DFT results

Formula & Space group & System & Theory & Remark & Result & measured \\
\hline
Pb4SnSe5 & I4/mmm & - & GFN1-xTB (tight binding) & without LO-TO splitting & top optical phonon 185 cm-1 & Pb0.8Sn0.2Se (alloy, Fm-3m): highest zone-centre phonon 49 cm⁻¹ (film, 300 K, infrared reflectance) \\
HfS2 & - & freestanding sheet, strained +0.75% along both in-plane axes & MS2 & - & hole mass (harmonic mean over directions) 0.272 m_e; energy relative to the unstrained cell 1.026 meV/atom; mean in-plane stress, positive in tension 0.744 N/m & - \\